With MACE-MPA-0 (machine-learned potential), we obtain for a (110)-oriented surface of BeCoNiGe (beryllium cobalt nickel germanide) (No. 216) (3.9 Å thick layer) a surface energy of 1.4 J/m2. With vdW-DF-cx, we obtain for a thin (110)-oriented layer of intermetallic HfRu (approx. thickness 9 Å, Ti instead of the outermost Hf) a density of states within about 0.2 eV of the Fermi level of 0.771 states/eV per atom. With DFT-LDA, we obtain for W_Ti in Ti2HfCN2 (No. 164) (1/8 substitution) a lattice constant a of 3.072 Å, a lattice constant c of 7.409 Å, a mean distance from the doped site to its 6 nearest neighbours of 2.164 Å and a change in volume per atom of 0.272 %. Calculations on As_Se (site 3 of 3) in ordered TiSe1.5Te0.5 (No. 156) (1/12 substitution) with r2SCAN+rVV10 (remark: doubtful: it includes the strain energy of another functional's geometry) yield a substitution energy of 1.5 eV. With PET-OMat-S (machine-learned potential), we obtain for intermetallic Sr2PdPt3 (No. 166) a formation energy of -0.8 eV/atom. With DFT-LDA, we obtain for a (11-20)-oriented surface of ordered ZnS0.5Se0.5 (No. 160) (3.9 Å thick layer) a surface energy of 0.5 J/m2. Calculations on ordered MgI0.75Br1.25 (No. 8) with PBE+D3(BJ) yield a calculated band gap of 3.7 eV. Calculations on Cl_O (site 1 of 3) in Ta2O5 (tantalum oxide) (No. 65) (Cl doping level: 20%) with r²SCAN yield a lattice constant a of 3.811 Å, a lattice constant b of 12.91 Å, a lattice constant c of 4.735 Å, a mean distance from the doped site to its 2 nearest neighbours of 2.369 Å and a change in volume per atom of 20.07 %. Calculations on P_Si in diamond cubic Si (P doping level: 3.12%) with GGA-PBEsol yield a lattice constant a of 5.419 Å, a mean distance from the doped site to its 4 nearest neighbours of 2.331 Å and a change in volume per atom of -0.876 %. Calculations on Pt4Al2P3I3 (No. 156) with PET-OMAD-S (machine-learned potential) yield an elastic constant C44 of 24.39 GPa and a highest zone-centre vibration of the computed cell of 415.1 cm⁻¹. With SCAN, we obtain for HfSnC2 (Cm) (remark: doubtful) an electron effective mass of 2.11 m_e. With PET-OMat-S (machine-learned potential), we obtain for neutral Pb_I (4-fold site) in Li4PbSe2I2 (No. 123) (36-atom supercell, referenced to the pure elements) a formation energy of 2.5 eV. With vdW-DF-cx, we obtain for a (110)-oriented surface of AgPS3 (No. 12) (22.6 Å thick layer) (remark: doubtful: it includes the strain energy of another functional's geometry) a surface energy of 0.2 J/m2. With GGA-PBEsol, we obtain for a (110)-oriented surface of intermetallic NiCuAl2 (No. 123) (6.2 Å thick layer) a density of states within about 0.2 eV of the Fermi level of 0.413 states/eV per atom. With PBE+SOC, we obtain for a (001)-oriented surface of rock salt PbTe (13.1 Å thick layer) an electron affinity of 4.0 eV. Measurements on PbTe (Fm-3m) find an electron affinity of 4.6 eV (photoemission). Calculations on a (10-10)-oriented surface of CsCaBr3 (cesium calcium bromide) (No. 194) (20.0 Å thick layer) with MACE-MPA-0 (machine-learned potential) yield a surface energy of 0.1 J/m2.